Within PET-OMat-S (machine-learned potential), BaCuSF (P4/nmm) is found to have an average volume per atom of 19.5 Å³/atom.
Within rev-vdW-DF2, Zr₄S₂Se₅Te (P3m1) (+0.75% biaxial strain in the (0001) plane) is found to have an average volume per atom of 25.3 Å³/atom.
Hg₂Cd₂S₃Te (Cm) was studied in SevenNet-l3i5 (machine-learned potential), where its average volume per atom equals 28.9 Å³/atom.
Within MEAM (force field), CrMn3Ni2 (Amm2) (at 8 GPa) is found to have an average volume per atom of 11.4 Å³/atom.
IrRh₇ (Fm-3m) was studied in HSE12, where its average volume per atom equals 13.5 Å³/atom.
Mg2HgSnSe4 (Pmm2) was studied in MACE-MPA-0 (machine-learned potential), where its average volume per atom equals 23.8 Å³/atom.
Within PET-OMat-S (machine-learned potential), TaCr₂C (Cmmm) is found to have an average volume per atom of 12.0 Å³/atom.
AgGaSe2 (P-4m2) was studied in r²SCAN0, where its average volume per atom equals 24.5 Å³/atom. Measurements on AgGaSe2 (I-42d) find a volume of 24.42 Å³/atom (diffraction).
Within MACE-MPA-0 (machine-learned potential), V4N (Pm-3m) (-1% biaxial strain in the (110) plane) is found to have an average volume per atom of 12.2 Å³/atom.
Within r²SCAN, LaNiAl (P-62m) is found to have an average volume per atom of 20.0 Å³/atom.
Ga₄PAsBiSb (Pm) was studied in r²SCAN, where its average volume per atom equals 25.7 Å³/atom.
Within GGA-PBEsol, Cu₃Se₂ (Cmcm) is found to have an average volume per atom of 15.4 Å³/atom. Experimentally, Cu3Se2 (P-421m) has a volume of 17.54 Å³/atom (diffraction).
UBC (Cmcm) (+1.6% biaxial strain in the (001) plane) was studied in HSE, where its average volume per atom equals 11.7 Å³/atom.
Within PET-OMat-S (machine-learned potential), NbRu₂Al (P4/mmm) (P4/mmm order with 67% unlike pairs) is found to have an average volume per atom of 14.9 Å³/atom. Experimentally, NbRu2Al (Fm-3m) has a volume of 14.43 Å³/atom (diffraction).
Within GGA-PBEsol, Pb3O4 (Pbam) is found to have an average volume per atom of 16.5 Å³/atom. Experimentally, Pb3O4 (P42/mbc) has a volume of 18.20 Å³/atom (293 K, diffraction).
Within GGA-PBEsol, Zr₈Mo (I4/mmm) is found to have an average volume per atom of 21.1 Å³/atom.
BaSr2Ti3O9 (P4/mmm) (+2% biaxial strain in the (100) plane) was studied in GGA-PBEsol, where its average volume per atom equals 12.4 Å³/atom.
Within r²SCAN, MgTi₃Fe₄ (R-3m) (remark: doubtful) is found to have an average volume per atom of 14.2 Å³/atom.
Within r²SCAN, Tl₂TeO₄ (I4/mmm) is found to have an average volume per atom of 16.5 Å³/atom.
La₃Ru₂Ga₃ (C2/m) was studied in PET-OMat-S (machine-learned potential), where its average volume per atom equals 23.7 Å³/atom.
C₁₈H₄Br₄N₄S₄ (P-1) (at 2 GPa) was studied in PET-MAD-S 1.6+D3(BJ) (machine-learned potential), where its average volume per atom equals 12.9 Å³/atom.
Within GGA-PBEsol, W₂Au₁₀Zn₃Pd (Amm2) is found to have an average volume per atom of 16.1 Å³/atom.
Within HSE06+D3, Ti₄SnS₁₀ (C2/m) (+1.2% biaxial strain in the (001) plane) is found to have an average volume per atom of 20.7 Å³/atom.
Within r²SCAN+SOC, CdZn₆Se₇ (R3m) is found to have an average volume per atom of 23.5 Å³/atom.
Within HSE06+D3, α-CO (-2.4% uniaxial strain along [001]) (remark: doubtful: two programs disagree under rev-vdW-DF2) is found to have an average volume per atom of 22.2 Å³/atom.
Yb₂O₂S (P-3m1) (at 12 GPa) was studied in SG4, where its average volume per atom equals 14.0 Å³/atom.
Within MACE-MPA-0 (machine-learned potential), Pd₂Co₃In₂ (C2/m) is found to have an average volume per atom of 15.0 Å³/atom.
CeNiAlSn₃ (Cmcm) was studied in MACE-MPA-0 (machine-learned potential), where its average volume per atom equals 22.2 Å³/atom.
Within r²SCAN, LuPd₃Au (P1) (P1 order with 44% unlike pairs) is found to have an average volume per atom of 17.0 Å³/atom.
Within PET-OMAD-S+D3(BJ) (machine-learned potential), Sr₃V₂O₈ (C2) (+0.8% biaxial strain in the (001) plane) is found to have an average volume per atom of 13.6 Å³/atom. In the lab, unstrained Sr3V2O8 (R-3m) shows a volume of 14.10 Å³/atom (diffraction).
Within PET-OMat-S (machine-learned potential), NaAc₂OsSe₆ (Fm-3m) is found to have an average volume per atom of 26.3 Å³/atom.
CrTi₂HfN₄ (Cmmm) was studied in GGA-PBEsol, where its average volume per atom equals 9.6 Å³/atom.